First-principles data

According to HSE06, a H atom occupying an O lattice site (H_O) in wurtzite beryllium oxide (1 in every 36 substituted) has a calculated widest band gap in the vicinity of the Fermi level of 5.848 eV, a calculated energy gap between occupied and unoccupied states of 2.273 eV, a total spin magnetic moment of the cell of 1 Bohr magnetons and a largest single-site spin moment (m_max) of 0.136 Bohr magnetons. Measurements on undoped BeO (wurtzite, P63mc) find a band gap of 10.59 eV.
At the HISS level, nickel selenite (NiSeO3) in No. 62 (remark: not the ground state) shows a largest single-site spin moment (m_max) of 1.795 Bohr magnetons. Experimentally, it has an ordered moment of 2.11 μB (for Ni, 2.3 K, neutron powder diffraction).
At the EAM (force field) level, CoNi3 in No. 166 shows a bulk modulus K of 180 GPa.
According to r2SCAN+SOC, the (1 0 0) face of PtSnTe in No. 29 (slab thickness = 13.0 Å) (remark: doubtful: it includes the strain energy of another functional's geometry) has a surface energy of 0.86 J/m2.
According to PBEsol, a N atom occupying a C lattice site (N_C) (site 3 of 4) in disilicon carbide (Si2C) in No. 8 (25% N substitution) has an average DOS within approximately ±0.4 eV of the Fermi level of 0.204 states/eV per atom.
According to PBEsol+D3(BJ), Na3TeH in No. 221 has an isotropic shear modulus μ (Hill approximation) of 22.73 GPa, a Young's modulus (Voigt–Reuss–Hill average) of 54.08 GPa, a second-order elastic constant C11 of 57.50 GPa, a second-order elastic constant C12 of 14.77 GPa, a second-order elastic constant C44 of 23.69 GPa and a Poisson's ratio (Voigt–Reuss–Hill average) of 0.189.
At the SevenNet-0 (machine-learned potential) level, Y3Cu4Si3Ge in No. 44 shows a transverse sound velocity vt of the polycrystalline aggregate of 2.590 km s⁻¹ and a Debye temperature from elastic wave velocities of 336.0 K.
According to HSE06, the (0 1 0) face of BaWN3 in No. 12 (slab thickness = 5.8 Å) has a calculated direct gap Eg,dir of 1.633 eV.